Computed values

r2SCAN+D4 predicts that beta-Cu2HgI4 [I-42m] has a DOS effective mass of electrons m$_{de}$ of 0.27 m₀, a minimum CB to CB+1 separation ΔE$_{min}$ around the CBM of 2.11 eV, a m*$_e$ along the lightest axis of 0.25 m₀, a maximum directional electron effective mass of 0.41 m₀, a vertical energy gap from the conduction band edge to the next band up of 2.15 eV and a hole DOS mass of 2.62 m₀.

r2SCAN predicts that PbFCl-type CaBrF has a formation energy of -3.31 eV per atom.

r2SCAN predicts that tetragonal Al$_2$Sr$_3$O$_6$ [I4/mmm, no. 139] has a density of 4.83 g/cc, a formation energy ΔE$_{cp}$ relative to the most competing phases of 42 meV atom⁻¹ and a cohesive energy of the solid of 5.86 eV per atom.

PBEsol gives tetragonal BeNb$_2$ [I4/mcm, no. 140] a logarithmically averaged phonon energy ħω_log of 18.0 meV, an intrinsic London penetration depth of 57 nm, a coherence length ξ of the defect-free superconductor of 113 nm, a Fermi-surface variation of the superconducting energy gap Δ of 53 % and a product λ⟨ω²⟩ of EPC constant and mean square phonon frequency of 351 meV².

r2SCAN gives BaCaPt [Pnma] a smallest eigenvalue of the plasma frequency tensor of 2.16 eV, a fraction of incident solar radiation absorbed by a flat surface of 44 %, a localised surface plasmon Q factor (−ε$_1$/ε$_2$) for 555 nm light of 0.73, a 555 nm reflectivity of 62 %, a visible light transmittance of a film 10 nm thick of 53 % and a ΔR between polarizations at 555 nm of 8 points.

r2SCAN gives tetragonal AlSbO$_4$ [I4$_1$md, no. 109] a DOS effective mass of electrons m$_{de}$ of 0.33 m₀, a m*$_e$ along the lightest axis of 0.30 m₀, a maximum directional electron effective mass of 0.36 m₀, a vertical energy gap from the conduction band edge to the next band up of 2.41 eV, a hole DOS mass of 1.45 m₀ and a hole effective mass in the lightest direction of 1.33 m₀.

r2SCAN gives antiperovskite Sr3PbO [Pm-3m] a density of 5.85 g/cc, a formation energy ΔE$_{cp}$ relative to the most competing phases of -46 meV atom⁻¹ and a cohesive energy of the solid of 3.88 eV per atom.

In the lab, AlO2H (Pmn21) shows a volume of 7.05 Å³/atom (diffraction). r2SCAN gives δ-AlO$_2$H [Pmn2$_1$, no. 31] an atomic volume of 7.0 Å³/atom.

r2SCAN gives hexagonal SnCuZr [P6$_3$mc, no. 186] an atomic volume of 18.8 Å³/atom.

r2SCAN predicts that tetragonal Na$_2$KBN$_2$ [I4/mmm, no. 139] has a high-frequency relative permittivity of 3.01, a lowest optical phonon frequency of 90 cm-1, a highest phonon frequency at Γ with the non-analytical term correction of 1766 cm-1 and a vibrational frequency of sodium moving in phase with its own copies of 217 cm-1.

r2SCAN predicts that Na6CdO4 [P42/nmc] has a formation energy of -1.37 eV per atom.

r2SCAN+rVV10 predicts that Ba4H4ICl3 [P4mm] has a highest piezoelectric coupling k² for thickness-longitudinal vibration of 4.0 %, a maximum longitudinal piezoelectric coefficient d$_{33}$ of 13.9 pC/N, a maximum longitudinal piezoelectric stress coefficient of 0.34 C m⁻², a highest e$_{31}$,f of a substrate-clamped film of 0.18 C m⁻², a highest longitudinal piezoelectric g constant of 160.2 mV m/N and a highest thin-film figure of merit for energy harvesting (e31,f²/ε) of 0.4 GPa.

r2SCAN+rVV10 predicts that rhombohedral Ca$_3$GeTe$_4$ [R3m, no. 160] has a m$_h$* along the heaviest direction of 0.62 m₀, a vertical energy spacing from the valence band edge to the next band below of 1.28 eV, a minimum CB to CB+1 separation ΔE$_{min}$ around the CBM of 0.56 eV, a closest approach in energy of the top valence band to the next lower band around the VBM of 1.13 eV and a highest conduction- or valence-band effective mass m* in any direction of 0.62 m₀.

r2SCAN gives elpasolite BiNaCs$_2$F$_6$ [Fm$\bar{3}$m, no. 225] a high-frequency relative permittivity of 2.40, a wavenumber of the lowest optical phonon at the Γ point of 64 cm-1 and a highest phonon frequency at Γ with the non-analytical term correction of 452 cm-1.

r2SCAN predicts that trigonal HgBi$_2$Te$_3$ [P$\bar{3}$m1, no. 164] has a formation energy of -0.20 eV per atom.

r2SCAN+rVV10 predicts that monoclinic RbCsBr$_5$Cl [P2$_1$, no. 4] has a formation energy of -1.12 eV per atom.

As measured, TiZrBa2O6 (alloy, Pm-3m) has a band gap of 3.3 eV (diffuse reflectance). HSE06 gives tetragonal TiZrBa$_2$O$_6$ [P4mm, no. 99] a calculated band gap E$_g$ of 3.94 eV.

r2SCAN+rVV10 gives Pb2BrClF2 [P4/nmm] a formation energy of -1.99 eV per atom.

r2SCAN predicts that CoRh2Zn [Pmc21] (remark: the magnetic order is undecided) has a site magnetic moment (max.) of 2.33 Bohr magnetons, a volume magnetization μ$_{0M}$ of 0.00 T, a spin polarization ratio at the Fermi energy (absolute value) of 0.0 % and a magnetic energy difference ΔE = E$_{other}$ − E$_{FM}$ (lowest-energy other order) of 0.0 meV per magnetic atom.

r2SCAN predicts that rhombohedral Zn$_4$Y$_3$RbTe$_2$ [R3m, no. 160] has an atomic volume of 27.0 Å³/atom.

HSE06 predicts that monoclinic YSeCl [P2$_1$/m, no. 11] has a calculated band gap E$_g$ of 3.44 eV.

As measured, MoTe2 (P63/mmc) has a static permittivity of 22.3 (2H, in the basal plane, infrared reflectivity). r2SCAN predicts that hexagonal MoTe$_2$ has a static k value of 15.5.

r2SCAN+rVV10 gives Ba3Hg10In [Immm] a density of 10.81 g/cc, a formation energy ΔE$_{cp}$ relative to the most competing phases of -3 meV atom⁻¹, a cohesive energy of the solid of 1.67 eV per atom and a density of states at the Fermi level of 0.44 per eV per atom.

anisotropic Eliashberg theory in r2SCAN gives α-Pt$_2$Si a r2SCAN superconducting critical temperature from the anisotropic Eliashberg equations of 0.3 K.

r2SCAN predicts that SrDyAlO4 [I4mm] (remark: 4f moments left out) has a net magnetization of 0.00 μB per atom.

derived from a calculation of effective masses (r2SCAN on HSE06+D3's structure, without spin-orbit coupling) predicts that hexagonal Zr$_2$In$_7$Se$_6$Cl$_9$ [P$\bar{6}$, no. 174] has an average intralayer effective mass of electrons at the r²SCAN level of 1.00 m₀.

PBEsol, from the optical spectrum gives RuIrP [F-43m] (wavelength: 450, thickness: 10) a ħω_p (Drude) of 8.19 eV.

Measurements on AgI (phase not stated) find a cohesive energy of 109 kcal/mol. Measurements on AgI (α (hexagonal), P63mc) find a density of 5.683 g/cm³ (303 K). r2SCAN+rVV10 gives hexagonal AgI [P6$_3$/mmc, no. 194] a density of 6.90 g/cc and a cohesive energy of the solid of 2.56 eV per atom.

r2SCAN gives hexagonal Zn$_3$Hg [P$\bar{6}$m2, no. 187] a formation energy of 0.16 eV per atom.

r2SCAN predicts that monoclinic NbLi$_3$O$_4$ [C2, no. 5] has a formation energy of -2.62 eV per atom.

r2SCAN predicts that NaAg2Sn [Fm-3m] has a net magnetization of 0.00 μB per atom.

r2SCAN predicts that monoclinic Sn$_2$AgNa$_3$O$_6$ [C2/m, no. 12] has a calculated band gap E$_g$ of 1.27 eV.